First-principles data

TlSbO3 [R-3] by PET-OMAD-S (machine-learned potential) (remark: doubtful: it relaxed to a cell whose proportions differ from the given one's by over 8%) => elastic modulus C44 1.63 GPa, isotropic Poisson ratio (VRH) 0.278
Cu [Fm-3m] by RPBE => elastic modulus C44 72.96 GPa, isotropic Poisson ratio (VRH) 0.333, longitudinal acoustic velocity (polycrystalline average) 4.698 km/s, polycrystalline transverse sound velocity 2.353 km/s, Debye temperature ΘD from the average sound velocity 339.9 K; vs observed: C44 = 75.4 GPa (fcc), Poisson's ratio = 0.33 (polycrystal, cast), longitudinal speed of sound = 4760 m/s (fcc), transverse speed of sound = 2.26 km/s (293 K, isotropic solid), Debye temperature = 342 K (from elastic constants)
dhcp aluminum [P63/mmc], +3% (0001) biaxial strain by PBEsol => volume 16.6 Å^3/atom; vs observed: unstrained Al (Fm-3m): volume = 16.41 Å³/atom (diffraction)
layered alpha-lithium aluminum oxide, under uniaxial strain of +1% in the [0001] direction by rigid-ion Morse (force field) => minimum optical phonon frequency ω_min at the Γ point (imaginary modes negative) 283.2 cm^-1